DFT results

Task: estimate the CHGNet 0.3.0 (machine-learned potential) result for tetragonal MgF₂ (ε_biax = -1% in the (001) plane) (remark: without LO-TO splitting).
Answer: ω_max(Γ) 454 cm⁻¹
Measurements on unstrained MgF2 (rutile, P42/mnm) find a highest zone-centre phonon of 511.2 cm⁻¹ (single crystal, 300 K, Raman spectroscopy).

Task: estimate the PBEsol result for hexagonal U₂Zr (P6/mmm) (remark: without LO-TO splitting).
Answer: ω_max(Γ) 183 cm⁻¹

Q: What does HSE06+D3(BJ) give for C2H12F6N6Ti (C2/m) (at 2 GPa) (remark: without LO-TO splitting)?
A: The ω_max(Γ) is 3621 cm⁻¹.

Q: What does PET-OMAD-S (machine-learned potential) give for tetragonal MgPd₆In (P4/mmm) (remark: without LO-TO splitting)?
A: The ω_max(Γ) is 262 cm⁻¹.

Task: estimate the SevenNet-0 (machine-learned potential) result for tetragonal RuCo₂NiAl₄ (P4/mmm) (remark: without LO-TO splitting).
Answer: ω_max(Γ) 376 cm⁻¹

Q: What does r2SCAN give for AgCd2InSe4 (I-42m) (remark: without LO-TO splitting)?
A: The ω_max(Γ) is 205 cm⁻¹.

Q: What does PBEsol give for ZrTaTi6 (Amm2) (remark: without LO-TO splitting)?
A: The ω_max(Γ) is 253 cm⁻¹.

Q: What does PET-MAD-S 1.6 (machine-learned potential) give for AgZnGa2 (Cmcm) (remark: without LO-TO splitting)?
A: The ω_max(Γ) is 224 cm⁻¹.